AgBiSCl2 (Cmcm) by r2SCAN meta-GGA => hole mass (harmonic mean over directions) 0.865 m_e
Li4AsH (No. 88), uniaxial [001] strain of -1.5% by AM05 => calculated band gap 0.91 eV
Nb2TiVS8 (No. 8) by r2SCAN meta-GGA => net moment 0.16 μB per atom
ordered Ga0.5Al0.5P0.5As0.5 (No. 156), (0001) biaxial strain, ε = -0.5% by GGA-PBEsol => lattice constant a 3.905 Å, lattice constant c 12.93 Å, density 3.939 g/cm³, mean distance to the nearest neighbour 2.390 Å, shortest distance from Ga to its first shell of neighbours 2.365 Å, longest distance from Ga to its first shell of neighbours 2.449 Å
bcc tantalum by AM05 => bulk modulus 212 GPa [measured: bulk modulus 196.1 GPa (300 K, Rydberg-Vinet fit, updated ruby pressure scale, diamond anvil cell XRD)]
Co2PtNiSi4 (Pm) by PET-OMat-S (machine-learned potential) => energy of formation -0.56 eV per atom
TaWMoP3 (No. 187), ordered, space group P-6m2, 0% unlike pairs by GGA-PBE => calculated band gap 0.00 eV
Pt2Si3 (No. 194) by GGA-PBE (remark: without LO-TO splitting) => top optical phonon 331 cm⁻¹
rutile GeO2 (P42/mnm), +1% biaxial strain in the (001) plane by PBE+D3(BJ)-ATM => hole mass (harmonic mean over directions) 1.351 m_e, energy relative to the unstrained cell 1.941 meV/atom, mean in-plane stress, positive in tension 3.166 GPa
TiTa2Nb2Ru5 (No. 123), P = 2.5 GPa by r2SCAN meta-GGA => density of states within about 0.2 eV of the Fermi level 0.817 states/eV per atom
ordered Ni3Ga0.5Al0.5 (No. 123), P = 3 GPa by r2SCAN meta-GGA => density of states within about 0.2 eV of the Fermi level 0.574 states/eV per atom, spin polarisation near the Fermi level -62.09 %, largest spin moment on one atom 0.333 μB
PbMgS2 (R3m), at 6 GPa by SevenNet-0 (machine-learned potential) => volume 25.0 Å³ per atom
ordered W0.5Mo0.5SeTe (No. 156), uniaxial [1-100] strain of +1.6% by GGA-PBE (remark: doubtful: the gap is so narrow that the bands may be crossed or inverted) => calculated smallest direct gap 0.530 eV
NiAuCo2In2 (No. 156) by GGA-PBEsol => density of states within about 0.2 eV of the Fermi level 0.862 states/eV per atom, spin polarisation near the Fermi level -42.61 %, largest spin moment on one atom 0.893 μB
Ru2Ni2GeSi (P-6m2) by PET-OMat-S (machine-learned potential) => bulk modulus 220 GPa
ordered Cd0.5Zn0.5O (No. 160), (10-10) biaxial strain, ε = +1.5% by PET-MAD-S 1.6 (machine-learned potential) => volume 14.0 Å³ per atom
NiBr2 (nickel bromide) (No. 166), P = 3 GPa by rev-vdW-DF2 => volume 21.3 Å³ per atom [measured: NiBr2 (R-3m) at ambient pressure: volume 24.21 Å³/atom (diffraction)]
InAlO3 (Imma), +2% biaxial strain in the (010) plane by HSE06@PBE => calculated band gap 2.97 eV
AlGaMgO4 (R3m) by GGA-PBE => hole mass (harmonic mean over directions) 0.974 m_e
cubic cadmium sulfide (No. 216), +4.5% [001]/[110] shear strain by GW (G0W0 from PBEsol) => calculated band gap 1.77 eV [measured: unstrained CdS (sphalerite, F-43m): band gap 2.42 eV (298 K)]
MgCo3V4O12 (No. 12) by PBE+U => calculated gap between filled and empty bands at the mesh's k-points, which can be wider than the band gap (0 if under 0.1 eV) 0.64 eV
IrPt3Ge4 (Pm), on the lattice of IrPt3Si4 by PBE+SOC => density of states within about 0.2 eV of the Fermi level 0.247 states/eV per atom
Li6LaYP4 (No. 10) by SevenNet-0+D3(BJ) (machine-learned potential) => volume 16.1 Å³ per atom
ordered TlMg0.5Zn0.5H3 (No. 225), biaxially strained by +2.4% in the (110) plane, cell otherwise fixed by GGA-PBE (remark: doubtful) => hole mass (harmonic mean over directions) 0.670 m_e